Simulation summary

At the PET-OMat-S (machine-learned potential) level, Pb3Hg5S8 (No. 156) shows a mean atomic volume of 30.2 Å³ per atom.
According to GGA-PBEsol, MoAs (Cmcm) has an electronic DOS in a window of about ±0.4 eV centered on the Fermi energy of 0.678 states/eV per atom, an arithmetic mean of the Voigt and Reuss shear moduli of 91.88 GPa, a modulus of elasticity (Hill average) of 239.2 GPa, a ν (Hill average) of 0.301, an isotropic aggregate V_P of 5.940 km s⁻¹ and a transverse acoustic velocity v_T in polycrystalline form of 3.167 km s⁻¹.
According to HSE06 hybrid DFT, CaO (P63/mmc) has a calculated bandgap of 4.83 eV. In the lab, CaO (Fm-3m) shows a band gap of 7.0 eV.
According to r2SCAN meta-GGA, Ti3Cu2In3 (P-62m) (+0.8% biaxial strain in the (0001) plane) (remark: doubtful) has an elastic strain energy of 1.303 meV per atom and a mean in-plane stress (negative in compression) of 1.367 GPa.
According to DFT-LDA, D019 Fe3Ge (No. 194) has an E_f of -0.14 eV per atom.
According to r2SCAN meta-GGA, chrysene (C18H12) (pressure: 1 GPa) has a calculated lowest direct bandgap of 2.599 eV. Experimentally, C18H12 (C2/c) at ambient pressure has an optical gap of 3.3 eV (20 K, transmission EELS).
At the PET-OMat-S (machine-learned potential) level, Mn2Fe3Co2Ni3 (No. 123) shows a bulk modulus K of 120 GPa.
According to r2SCAN meta-GGA, MnFeCu2Te4 (No. 111) has a cell parameter a of 5.844 Å, a unit-cell parameter c of 6.024 Å, a D_calc of 6.040 g/cm³ and an average distance from each atom to its closest neighbor of 2.598 Å.